Computed values

DFT-HSE06 gives the (0 1 0) surface plane of vanadyl molybdate in Cm, No. 8 (7.4 Å thin film) an ionization potential of 5.55 eV.
DFT-r2SCAN predicts that a film, in (11-20) orientation, of LaY4Al2 (around 8 Å in thickness, indices relative to the ordered structure's axes) has a density of states within about 0.2 eV of the Fermi level of 1.229 states/eV per atom.
DFT-r2SCAN gives the (10-10) surface plane of TaFeGe in P-62m, No. 189 (5.4 Å thin film) (remark: doubtful) a work function of 4.12 eV.
DFT-HSE06 predicts that Al substituting for Ge in Sc10Ge3Te3 in P31m (1 in 9) has a substitution energy of 1.04 eV.
DD-RSH-CAM gives a neutral Ge interstitial (Ge_i) in CdZnGeO4 in I2_12_12_1, No. 24 (28 atoms per supercell) a calculated widest gap near the Fermi level of 2.345 eV and a calculated gap between filled and empty levels of 2.345 eV.
DFT-r2SCAN predicts that the (1 1 0) surface plane of HfFeB4 in Cmmm, No. 65 (11.1 Å thin film) has a work function of 5.39 eV.
DFT-HSE06 predicts that PdPtSi in P4/nmm, No. 129 has a volume of 14.9 Å³ per atom.
DFT-HSE06 predicts that Sr2Zr3O8 in C2/m has a calculated widest gap near the Fermi level of 5.556 eV and a calculated gap between filled and empty levels of 5.556 eV.
SOGGA predicts that Nb substituting for Hf in 1T-HfTe2 in P-3m1 (1 in 9) (remark: doubtful: it includes the strain energy of another functional's geometry) has a substitution energy of 1.23 eV.
DFT-HSE06 predicts that Tl3Sb2AsTe6 in C2/m, No. 12 has a calculated band gap of 0.60 eV.
DFT-HSE06 predicts that V substituting for In in In in I4/mmm (1 in 32) (remark: doubtful: it includes the strain energy of another functional's geometry) has a substitution energy of 0.51 eV.
DFT-HSE06 predicts that the (010) surface of Cs2Al2P2S in C2/m (4.0 Å film) has a calculated band gap of 2.35 eV.
r2SCAN+D3(BJ) gives Ge on the Sn site (GeSn) in HfTaSn2S8 in C2/m, No. 12 (on 1 of 4 sublattice sites) a substitution energy of 0.72 eV.
PBEsol+DMFT predicts that Hf2TiInN in P4/mmm, No. 123 has a largest lasting moment of a d shell in the paramagnet of 0.340 μB and a largest instantaneous moment of a d shell of 1.588 μB.
r2SCAN+SOC gives the (0 0 1) surface plane of V11Pt in Immm, No. 71 (12.4 Å thin film) (remark: doubtful: it includes the strain energy of another functional's geometry) a surface energy of 3.06 J/m².
PET-OMAD-S (machine-learned potential) predicts that Ta5WAu2 in P-4m2, No. 115 has a transverse speed of sound in a polycrystal of 1.821 km/s and an elastic Debye temperature of 237.4 K.
r2SCAN+SOC gives the (11-20) surface plane of B4PAsSb2 in R3m, No. 160 (7.0 Å thin film) (remark: doubtful: it includes the strain energy of another functional's geometry) a surface energy of 1.21 J/m².
DFT (LDA) gives NbIr2Cu in I4/mmm a density of states within about 0.4 eV of the Fermi level of 0.608 states/eV per atom.
SevenNet-l3i5 (machine-learned potential) predicts that ScPd2Ga in Fm-3m has a volume of 16.4 Å³ per atom. Experiment gives ScPd2Ga (Fm-3m) a volume of 15.97 Å³/atom (diffraction).
DFT-r2SCAN predicts that Ba4Sr3Ca2 in C2/m has a shortest distance between two atoms of 3.962 Å.
DFT-r2SCAN gives Co on the Fe site (Co_Fe) in Nb2V3Fe in R-3m, No. 166 (on 1 of 4 sublattice sites) a lattice constant a of 5.008 Å, a lattice constant c of 11.99 Å, a mean distance from the doped site to its 6 nearest neighbours of 2.488 Å and a change in volume per atom of -0.042 %.
DFT-r2SCAN predicts that YPtP in P-6m2, No. 187 has a density of states within about 0.4 eV of the Fermi level of 0.351 states/eV per atom.
DFT-HSE06 gives a neutral Hf vacancy in HfTiMoNi in P4mm (32-atom cell) a density of states within about 0.4 eV of the Fermi level of 0.629 states/eV per atom.
DFT-HSE06 gives half-Heusler ErAuSn in F-43m a density of states within about 0.4 eV of the Fermi level of 0.058 states/eV per atom, a spin polarisation near the Fermi level of -1.73 % and a largest spin moment on one atom of 3.019 μB.
r2SCAN+rVV10 predicts that a neutral Ni-on-Pd antisite (NiPd) in Pd2NiZn in Fm-3m, No. 225 (pure-element reservoirs, 32-atom supercell) (remark: doubtful: the cells may be in different spin or electronic states, so their differences needn't come from the stated change) has a formation energy of 0.50 eV.
DFT-PBEsol gives the (1 0 0) surface plane of ScMnSi in P4/nmm, No. 129 (9.4 Å thin film) a work function of 3.99 eV.
DFT-HSE06 predicts that the (1 0 0) surface plane of AgPS in Pnma, No. 62 (17.7 Å thin film) has a surface energy of 0.19 J/m².
DFT-HSE06 gives the (11-20) surface plane of Ti2RhN in R-3m, No. 166 (8.7 Å thin film) (remark: doubtful: it includes the strain energy of another functional's geometry) a surface energy of 2.33 J/m².
HSE12s gives the neutral Cu vacancy (VCu) (site 1 of 2) in NiCu2Al in I-4m2, No. 119 (32 atoms per supercell) a density of states within about 0.4 eV of the Fermi level of 0.300 states/eV per atom.
DFT (LDA) gives Nb on the Te site (NbTe) in Sc2MnTeO8 in Cmmm, No. 65 (on 1 of 4 sublattice sites) (remark: doubtful: it includes the strain energy of another functional's geometry) a substitution energy of -4.58 eV.
r2SCAN+SOC predicts that Cd on the Zn site (CdZn) in ZnAl in P4/mmm, No. 123 (on 1 of 16 sublattice sites) (remark: doubtful: it includes the strain energy of another functional's geometry) has a substitution energy of 0.53 eV.
DFT-PBEsol predicts that the (1 0 0) surface plane of Sr2Ag2In in C2/c, No. 15 (5.1 Å thin film) has a work function of 2.49 eV.